Calculated properties

HSE06@PBE run on zinc-blende GaN (F-43m), (110) surface, 4.8 Å film finished: computed smallest direct gap = 2.814 eV [experiment: bulk GaN (cubic, F-43m): band gap = 3.3 eV]
PBEsol run on Sc2S2Se (I-4m2) finished: hole mass (harmonic mean over directions) = 1.174 m_e
PBE run on Al3N2P (P3m1), neutral point defect Vac_N (site 1 of 4), simulation box of 36 atoms finished: density of states within about 0.4 eV of the Fermi level = 0.148 states/eV per atom
PBEsol run on Zr3TiN4 (Pm-3m), neutral Ti-on-Zr antisite, 32-atom cell finished: density of states within about 0.4 eV of the Fermi level = 0.380 states/eV per atom
PBEsol run on TaNbP2 (C2) (remark: doubtful: it includes the strain energy of another functional's geometry) finished: formation energy = -1.1 eV per atom
AM05 run on Cs2SnClI5 (I4mm) finished: mean electron effective mass = 0.31 electron masses
HSE06@PBE run on Al2InB3N6 (P31m) finished: computed band gap = 4.5 eV
PBE run on In3PAsSb (Imm2), (100) facet, 11.1 Å thick layer finished: surface energy = 0.4 J/m²
HSE06@PBE run on magnesium hafnium nitride (MgHfN2) (I-42d), (110) facet, 5.1 Å thick layer finished: electron affinity = 2.4 eV
PBEsol run on intermetallic Ga2Al3 (Immm), (010) facet, 6.2 Å thick layer finished: surface energy = 0.8 J/m²
HSE06 run on fluorite-type strontium difluoride finished: computed widest gap near the Fermi level = 8.995 eV, computed gap between filled and empty levels = 8.995 eV
LDA run on magnesium zinc oxide (MgZnO2) (Cm), (010) facet, 6.6 Å thick layer (remark: doubtful: it includes the strain energy of another functional's geometry) finished: surface energy = 1.4 J/m²
MACE-MPA-0 (machine-learned potential) run on AlInP6O18 (P1) finished: bulk modulus = 57 GPa
RPBE run on BaSrHfTiO6 (Pmmm) (remark: doubtful: it includes the strain energy of another functional's geometry) finished: formation energy = -3.0 eV per atom
PBE0@PBE run on germanium(IV) oxide (I4_1/amd), point defect P_O, 1 out of 20 finished: computed widest gap near the Fermi level = 2.814 eV, computed gap between filled and empty levels = 2.814 eV, net spin moment of the cell = 1 μB, largest spin moment on one atom = 0.338 μB [experiment: undoped GeO2 (rutile, P42/mnm): band gap = 4.6 eV (single crystal, spectroscopic ellipsometry)]
PBE run on intermetallic CaAg (Cmcm), neutral point defect Ag_Ca, Ag-rich case, periodic cell with 24 atoms (remark: doubtful: it includes the strain energy of another functional's geometry) finished: formation energy = 0.2 eV